First-principles data

MgZnS2 [Cc]
functional: PBEsol
calculated energy gap: 2.61 eV

Ca2Ag8BiSb [P-4m2], [100], [001] shear strain component = +2.25%
functional: HISS
calculated energy gap: 0.00 eV

BaSbAs [P2_1/m]
functional: AM05
calculated energy gap: 0.00 eV

PbHfSiO5 [C2/c], on the lattice of CaHfSiO5
functional: TASK
calculated energy gap: 4.90 eV

MnAgF6 [R-3]
functional: HSE06
calculated energy gap: 1.79 eV

Mn2Fe3Pt2Ni [Pmm2], at 3 GPa
functional: PBEsol
remark: not the ground state; doubtful: it relaxed to a cell whose proportions differ from the given one's by over 8%
calculated energy gap: 0.00 eV

UCu2P2 [P-3m1]
functional: HISS
calculated energy gap: 0.00 eV

V2CoMg [F-43m]
functional: PBEsol+DMFT
calculated energy gap: 0.00 eV

RbMnSb [P4/nmm]
functional: PBEsol+U+SOC
calculated energy gap: 0.90 eV

CaAg2 [Imma], (001) in-plane biaxial strain of -1%
functional: r²SCAN
calculated energy gap: 0.00 eV

MnP-type WP, uniaxial strain ε = +1.5% along [010]
functional: r²SCAN
calculated energy gap: 0.00 eV
expt.: unstrained WP (Pnma): band gap 0 eV (a metal, no gap)

InPtAu6 [I4/mmm]
functional: AM05
calculated energy gap: 0.00 eV

C10H10I4N2Pt [C2/m]
functional: GW (G0W0 from HSE06)
calculated energy gap: 2.45 eV

L12 VPd3, (001) in-plane biaxial strain of +0.5%
functional: rSCAN
calculated energy gap: 0.00 eV

Pt5S5O3 [Cm]
functional: PBEsol
calculated energy gap: 0.00 eV

Sc2H2FBr3 [P3m1]
functional: M06-SX
calculated energy gap: 4.44 eV

HfTaGe [I4/mmm]
functional: HSE06
calculated energy gap: 0.00 eV

Ba3Sr3Ir3Al2Ga [Cm], uniaxial strain ε = -1.6% along [010]
functional: HSE06
calculated energy gap: 0.00 eV

NaScTe2 [P6_3/mmc]
functional: r²SCAN
calculated energy gap: 0.96 eV
expt.: NaScTe2 (R-3m): band gap 1.2 eV (powder, optical absorption)

LaAsO4 [I4_1/amd], (001) in-plane biaxial strain of -1%
functional: r²SCAN
calculated energy gap: 4.77 eV

TiPt2S3Se3 [P3m1], cell parameters taken from HfPt2S3Se3
functional: r²SCAN
remark: doubtful: the gap is so narrow that the bands may be crossed or inverted
calculated energy gap: 0.14 eV

Ag2Cu3Al5 [Cm], (100) in-plane biaxial strain of -0.8%
functional: LDA
calculated energy gap: 0.00 eV

C6H14P4O4Te2 [P-1], -2.4% biaxial strain in the (001) plane
functional: HSE06+D3(BJ)
calculated energy gap: 1.07 eV

GdTe2 [P4/nmm]
functional: WC
calculated energy gap: 0.00 eV